First-principles data

trigonal Ga7 In1 N8 (P3m1) was studied in PW91 (remark: doubtful: it includes the strain energy of another functional's geometry), where its formation enthalpy equals -0.5 eV per atom.
When In1 Na1 O8 W2 (P2/c) is measured, the volume is 12.27 Å³/atom (diffraction). Within PET-MAD-S 1.6 (machine-learned potential), tetragonal In1 Na1 O8 W2 (I-4) is found to have an average volume per atom of 12 Å³ per atom.
RbSn2P3O12 (R-3) (+0.8% uniaxial strain along [0001]) was studied in PBEsol, where its electron effective mass equals 0.52 m0.
Within HSE06@PBE, monoclinic Bi2 O5 Sr2 (P21/c) is found to have a calculated Eg (direct) of 3.176 eV.
tetragonal Mn1 Na1 P1 (P4/nmm) was studied in HSE06, where its calculated energy band gap equals 0.0 eV.
Within SevenNet-l3i5 (machine-learned potential), Ba2ScBiO6 (P4/mmm) is found to have an arithmetic mean of the Voigt and Reuss shear moduli of 70.57 GPa, a Hill-averaged Young's modulus of 174.7 GPa, an elastic modulus C11 of 226.1 GPa, an elastic modulus C12 of 56.21 GPa, an elastic modulus C13 of 57.43 GPa and an elastic modulus C33 of 204.8 GPa.
tetragonal O5 Ta1 V1 (I4mm) (on the lattice of TaNbO5) was studied in PW91 (remark: doubtful: the gap is so narrow that the bands may be crossed or inverted), where its calculated Eg (direct) equals 0.065 eV.
In experiments on unstrained AgHgAsS3 (Cc), the volume is 21.86 Å³/atom (diffraction). AgHgAsS3 (Cc) (-1% biaxial strain in the (001) plane) was studied in PET-OMat-S (machine-learned potential), where its average volume per atom equals 23 Å³ per atom.
In experiments on unstrained SiC (phase not stated), the electron mass is 0.6 m_e (mean value). 51R-SiC (R3m) (+0.5% biaxial strain in the (0001) plane) was studied in r2SCAN, where its electron effective mass equals 0.47 m0.
Lu2Si3N4O3 (P-421m) (on the lattice of La2Si3N4O3) was studied in PBE0, where its calculated Eg (direct) equals 5.202 eV.
trigonal Hg3 S2 Se1 (P3m1) (at 4 GPa) was studied in vdW-DF2, where its average volume per atom equals 28 Å³ per atom.
cubic Co3 Ni20 P6 (Fm-3m) was studied in PBE, where its magnetic moment per atom equals 0.3 Bohr magnetons per atom.
Within PBEsol, tetragonal Co1 Ni3 Pt2 Si6 (P4mm) (+0.5% biaxial strain in the (001) plane) is found to have a D(E) averaged from about 0.4 eV below to about 0.4 eV above EF of 0.298 states/eV per atom, a strain-induced change in total energy of 0.608 meV per atom and an average of the two in-plane principal stresses (tension taken as positive) of 1.621 GPa.
Within LDA, monoclinic Al2 B5 P8 Sc1 (Cm) (remark: doubtful: it includes the strain energy of another functional's geometry) is found to have a formation enthalpy of -0.2 eV per atom.
Within PBE, monoclinic Mn3 Ni3 Sn2 (Pm) (+1.2% uniaxial strain along [100]) is found to have a d_max from Mn to its first coordination shell of 3.019 angstrom and a mean ε_trans of -0.365 %.
Within r²SCAN+D3(BJ), cubic C4 Ge3 Si1 (P-43m) (+2% uniaxial strain along [001]) is found to have an average volume per atom of 12 Å³ per atom.
Experiment gives NbN (Fm-3m) a volume of 10.57 Å³/atom (diffraction). Within LDA, delta-NbN (remark: doubtful: the pseudopotential, basis or grid may have caused an error) is found to have an average volume per atom of 11 Å³ per atom.
A sheet of SnPt3S2Se6 (-0.8% uniaxial strain along a shortest lattice vector) was studied in RPBE, where its calculated energy band gap equals 1.0 eV.
A nanosheet of Br2 Pb1 was studied in LDA (remark: without LO-TO splitting), where its highest Γ-point phonon frequency equals 149 cm^-1.
Experimentally, O3 Ru1 Sr1 (Pnma) has a volume of 12.08 Å³/atom (diffraction). monoclinic O3 Ru1 Sr1 (C2/m) was studied in SevenNet-l3i5 (machine-learned potential), where its average volume per atom equals 13 Å³ per atom.
In the lab, Fe (Im-3m) shows a volume of 11.78 Å³/atom (diffraction). Within SevenNet-0 (machine-learned potential), Fe (I4/mmm) (remark: doubtful) is found to have an average volume per atom of 11 Å³ per atom.
rhombohedral As4 Ga5 P2 Sb1 (R3) was studied in MACE-MPA-0 (machine-learned potential), where its bulk modulus B0 equals 55 GPa.
CdHgTe2 (P3m1) (at 1 GPa) was studied in Stillinger-Weber (force field), where its average volume per atom equals 33 Å³ per atom.
Within PBE, zinc-blende GaN (F-43m) (-1.5% uniaxial strain along [111]) is found to have a strain-induced change in total energy of 2.881 meV per atom and a σ_uniaxial (tensile > 0) of -5.154 GPa.